Task: estimate the DFT (r2SCAN) result for monoclinic BaC2 (C2/m).
Answer: computed bandgap energy 2.4 eV

Task: estimate the DFT-PBEsol result for tetragonal W3NbGeSi7 (P4mm).
Answer: computed bandgap energy 0.0 eV

Task: estimate the AM05+U result for cubic YNi4In (F-43m).
Answer: computed bandgap energy 0.0 eV

Q: What does mTASK give for zinc-blende CdSe (F-43m) (under biaxial strain of +3% in the (111) plane)?
A: The computed bandgap energy is 1.9 eV.
Experimentally, unstrained CdSe (sphalerite, F-43m) has a band gap of 1.7 eV (300 K, direct).

Task: estimate the DD-PBE0 result for monoclinic ordered Sr0.5Ca0.5SnTeS (P2/m).
Answer: computed bandgap energy 1.4 eV

Q: What does hybrid DFT (HSE06) give for Hf2O (P-3m1)?
A: The computed bandgap energy is 0.0 eV.

Q: What does N12-SX give for hexagonal Ba2Mg2As2O (P6_3/mmc)?
A: The computed bandgap energy is 1.7 eV.

Q: What does HSE03+SOC give for Sc2SiTe (R-3m) (+2% biaxial strain in the (10-10) plane)?
A: The computed bandgap energy is 0.0 eV.

Task: estimate the hybrid DFT (HSE06) result for TiSi4C5 (I-4).
Answer: computed bandgap energy 2.7 eV

Q: What does HSE06+D3(BJ) give for cinnabar (HgS) (+3% biaxial strain parallel to (0001), zero out-of-plane strain)?
A: The computed bandgap energy is 2.4 eV.
Experiment gives unstrained HgS (P3121) a band gap of 2.1 eV (red form).

Q: What does DFT (r2SCAN) give for trigonal BeCd2Te3 (P3m1) (+2.4% biaxial strain parallel to (0001), zero out-of-plane strain)?
A: The computed bandgap energy is 1.5 eV.

Q: What does DFT (r2SCAN) give for ScPO4 (P21/c)?
A: The computed bandgap energy is 3.6 eV.
In experiments on ScPO4 (I41/amd), the optical gap is 7.5 eV (powder, exciton peak in VUV luminescence excitation spectrum).